Simulation summary

When the titanium zirconium molybdenum silicide Ti2ZrMoSi4 (space group Pm) is calculated with MACE-MPA-0 (machine-learned potential) (remark: without LO-TO splitting), the ω_max(Γ) is 391 cm⁻¹.
When the gallium aluminum arsenide Ga2AlAs3 (space group P3m1) (biaxial ε_∥ = -1.5%, (0001) plane) is calculated with GFN1-xTB (tight binding) (remark: without LO-TO splitting), the ω_max(Γ) is 334 cm⁻¹.
When Pt2Te2SeS (space group Pm) is calculated with PET-MAD-S 1.6 (machine-learned potential) (remark: without LO-TO splitting), the ω_max(Γ) is 276 cm⁻¹.
When Ni2PBr (space group R3m) is calculated with SevenNet-l3i5 (machine-learned potential) (remark: doubtful: it relaxed to a cell whose proportions differ from the given one's by over 8%; without LO-TO splitting), the ω_max(Γ) is 494 cm⁻¹.
We ran optB88-vdW on YGaN2 (space group R-3m) (remark: without LO-TO splitting) and found that its ω_max(Γ) is 572 cm⁻¹.
We ran PET-MAD-S 1.6 (machine-learned potential) on TaGeC2 (space group P6_3mc) (remark: without LO-TO splitting) and found that its ω_max(Γ) is 701 cm⁻¹.
Measurements on AlAs (zinc blende, F-43m) at ambient pressure find a highest zone-centre phonon of 363 cm⁻¹ (Raman). When zinc-blende AlAs (space group F-43m) (at 4 GPa) is calculated with PBE+D3(BJ) (remark: without LO-TO splitting), the ω_max(Γ) is 381 cm⁻¹.
When the scandium lead niobium oxide ScPb2NbO6 (space group P4/mmm) is calculated with PBEsol (remark: without LO-TO splitting), the ω_max(Γ) is 744 cm⁻¹.